First-principles data

With r2SCAN+rVV10, we obtain for KrH2 [P42/mnm] a calculated density of 1.723 g cm⁻³ and an average H-site bond length (first coordination sphere) of 0.742 Å.
Calculations on ZnZr3N [Pmmm] with r2SCAN yield a calculated density of 6.625 g cm⁻³, an average nearest-neighbour interatomic distance of 2.390 Å, an a-axis length of 3.286 Å, a cell length b of 4.339 Å, a lattice constant c of 6.208 Å and an average distance from the Zn site to its 12 nearest neighbors of 3.156 Å.
Calculations on Hf2ZnN [R-3m] with PBEsol yield a calculated density of 11.98 g cm⁻³, an average nearest-neighbour interatomic distance of 2.381 Å, an a-axis length of 3.198 Å, a lattice constant c of 20.50 Å and an average distance from the Hf site to its 3 nearest neighbors of 2.224 Å.
With PBEsol, we obtain for SrMgF4 [I41/a] a calculated density of 3.710 g cm⁻³, an average nearest-neighbour interatomic distance of 1.999 Å, an a-axis length of 5.418 Å, a lattice constant c of 11.46 Å and an average distance from the Mg site to its 4 nearest neighbors of 1.906 Å. Measurements on SrMgF4 (Cmcm) find a density of 3.9 g/cm³ (X-ray density, X-ray powder diffraction).
With r2SCAN, we obtain for MgHg5Se4Te2 [P31m] a calculated density of 7.151 g cm⁻³, an average nearest-neighbour interatomic distance of 2.677 Å, an a-axis length of 7.679 Å, a lattice constant c of 7.269 Å and an average distance from the Hg site to its 4 nearest neighbors of 2.743 Å.
Calculations on Ga2Al2As3Bi [R3m] with r2SCAN yield a calculated density of 5.220 g cm⁻³, an average nearest-neighbour interatomic distance of 2.488 Å, an a-axis length of 4.125 Å, a lattice constant c of 40.63 Å and an average distance from the Bi site to its 4 nearest neighbors of 2.657 Å.
With PBEsol, we obtain for YNi2Si2 [I4/mmm] a calculated density of 5.987 g cm⁻³, an average nearest-neighbour interatomic distance of 2.428 Å, an a-axis length of 3.925 Å, a lattice constant c of 9.448 Å and an average distance from the Y site to its 16 nearest neighbors of 3.048 Å. In the lab, YNi2Si2 (I4/mmm) shows a = 3.955, c = 9.568 Å (powder, X-ray diffraction).
Calculations on Ga2AlBSb4 [P3m1] with r2SCAN yield a calculated density of 5.248 g cm⁻³, an average nearest-neighbour interatomic distance of 2.519 Å, an a-axis length of 4.174 Å, a lattice constant c of 13.93 Å and an average Sb-site bond length (first coordination sphere) of 2.569 Å.
Calculations on Ca2IrO3 [Immm] with r2SCAN yield a calculated density of 6.808 g cm⁻³, an average nearest-neighbour interatomic distance of 2.084 Å, an a-axis length of 3.286 Å, a cell length b of 3.811 Å, a lattice constant c of 12.48 Å and an average distance from the Ca site to its 7 nearest neighbors of 2.482 Å.
Calculations on RuSn [P63/mmc] with r2SCAN yield a calculated density of 9.320 g cm⁻³, an average nearest-neighbour interatomic distance of 2.660 Å, an a-axis length of 4.186 Å, a lattice constant c of 5.160 Å and an average distance from the Ru site to its 8 nearest neighbors of 2.700 Å.
Calculations on LaMgAg2In2 [P-3m1] with r2SCAN yield a calculated density of 7.060 g cm⁻³, an average nearest-neighbour interatomic distance of 2.902 Å, an a-axis length of 4.715 Å, a lattice constant c of 7.436 Å and an average distance from the La site to its 14 nearest neighbors of 3.543 Å.
Calculations on HfSc3Ga4Sb4 [I4mm] with r2SCAN yield a calculated density of 6.812 g cm⁻³, an average nearest-neighbour interatomic distance of 2.860 Å, an a-axis length of 5.702 Å, a lattice constant c of 16.18 Å and an average distance from the Sc site to its 9 nearest neighbors of 2.999 Å.
With r2SCAN, we obtain for NbAl2 [P6/mmm] a calculated density of 5.026 g cm⁻³, an average nearest-neighbour interatomic distance of 2.656 Å, an a-axis length of 4.460 Å, a lattice constant c of 2.817 Å and an average distance from the Al site to its 3 nearest neighbors of 2.575 Å.
With r2SCAN, we obtain for ZrIn2Zn [I4/mmm] a calculated density of 7.774 g cm⁻³, an average nearest-neighbour interatomic distance of 2.945 Å, an a-axis length of 4.165 Å, a lattice constant c of 9.514 Å and an average distance from the Zn site to its 12 nearest neighbors of 3.089 Å.
With r2SCAN, we obtain for La3LuS4 [Cmmm] a calculated density of 6.237 g cm⁻³, an average nearest-neighbour interatomic distance of 2.815 Å, an a-axis length of 8.231 Å, a cell length b of 11.53 Å, a lattice constant c of 4.041 Å and an average distance from the Lu site to its 6 nearest neighbors of 2.749 Å.
With r2SCAN, we obtain for chalcopyrite CuTlTe2 a calculated density of 6.903 g cm⁻³, an average nearest-neighbour interatomic distance of 2.660 Å, an a-axis length of 6.307 Å, a lattice constant c of 12.65 Å and an average distance from the Tl site to its 4 nearest neighbors of 2.913 Å.